Calculated properties

According to r2SCAN meta-GGA, Sr2Rh3PtGa4 (space group P-4m2) has a unscreened plasma energy of free electrons of 3.80 eV, a least unscreened plasma energy over polarisations of 2.86 eV, a lowest plasmon of 12.73 eV, a plasmonic quality −ε1/ε2 at 633 nm of 0.49, a sunlight absorbed by an opaque piece of 36 % and a daylight through a 10 nm film of 31 %. At the r2SCAN meta-GGA level, LaB2O4Br (space group P-1) shows an energy above hull of 0.0 meV/atom, a cohesive energy of 6.50 eV/atom and a density of 4.46 g/cm³. At the r2SCAN meta-GGA level, Ir2AgZn3 (space group Cmmm, no. 65) shows a formation energy of -0.19 eV per atom. At the r2SCAN shifted to the HSE06 gap level, Rb3Ac(BO3)2 (space group P-3m1, no. 164) shows a refractive index at 589 nm (across c) of 1.67 and a refractive index at 589 nm (along c) of 1.63. According to r2SCAN+rVV10, YBi2 (space group Pnma) has an interband ε2 (0.5 eV) of 47, an interband ε2 (0.75 eV) of 31, an interband ε2 (1 eV) of 30, an interband ε2 (1.25 eV) of 27, an interband ε2 (1.5 eV) of 25 and an interband ε2 (2 eV) of 30. According to r2SCAN meta-GGA, Sc5HfAg4 (space group P4/mmm, no. 123) has an elastic constant (C11) of 127 GPa, an elastic constant (C12) of 62.1 GPa, an elastic constant (C13) of 69.8 GPa, an elastic constant (C33) of 118 GPa, an elastic constant (C44) of 51.6 GPa and an elastic constant (C66) of 38.9 GPa. According to r2SCAN meta-GGA, CuMg30AlO32 (space group P4/mmm, no. 123) has a hole mass (along c) of 48 m_e. According to r2SCAN meta-GGA, Y3Ni4Si4 (space group Immm) has a permittivity at 633 nm (ε1) of -2.6 and a permittivity at 633 nm (ε2) of 12. According to r2SCAN meta-GGA, Ag5Cl5F2 (space group C2/m, no. 12) has a computed band gap of 0.00 eV. At the r2SCAN+rVV10 level, AgAuAl2Te4 (space group I-42m, no. 121) shows a bulk modulus of 54 GPa. According to r2SCAN+rVV10, C12H10Li2N4O10 (space group P2_1/m, no. 11) has a volume of 9.0 Å³ per atom. Measurements on it find a volume of 9.64 Å³/atom (293 K, diffraction). According to r2SCAN meta-GGA, the Mössbauer hyperfine parameters of 99Ru in Sc5Ru4Rh (space group P4/mmm, no. 123) has a mean isomer shift against Ru metal of -0.12 mm/s. According to r2SCAN meta-GGA, V3Mo2Ru (space group P4/mmm, no. 123) has a quadrupole coupling size (Ru) of 55.3 MHz and a highest NQR line (Ru) of 16.6 MHz. At the r2SCAN+rVV10 level, La6ZnBi2 (space group P-62m, no. 189) shows a bulk modulus of 45 GPa. At the r2SCAN+rVV10 level, alpha-triniobium octabromide shows a shear modulus of 18.6 GPa, a Young's modulus of 46.9 GPa, a Poisson ratio of 0.26, a density of 5.37 g/cm³, a hydrostatic bulk modulus of 26.7 GPa and a universal anisotropy index of 4.2. Experimentally, Nb3Br8 (β, R-3m) has a density of 5.404 g/cm³ (X-ray density). At the r2SCAN meta-GGA level, Sr2CmSbO6 (space group P2_1/c, no. 14) shows a hole mass (along b) of 1.1 m_e and a hole mass (along a) of 2.6 m_e.